Simulation summary

formula	space group	case	theory	calculated band gap Eg [eV]	measured
rhombohedral NaIn2BiI6	R3, rhombohedral	-	r²SCAN	2.21	-
chalcopyrite MgSiAs2	I-42d, tetragonal	-	DD-r2SCANH	1.95	band gap = 1.83 eV
Sc4CS2	Cmmm	-	HSE06	0.00	-
WPdPt	Cmcm	+2.4% biaxial strain in the (100) plane	HSEsol	0.00	-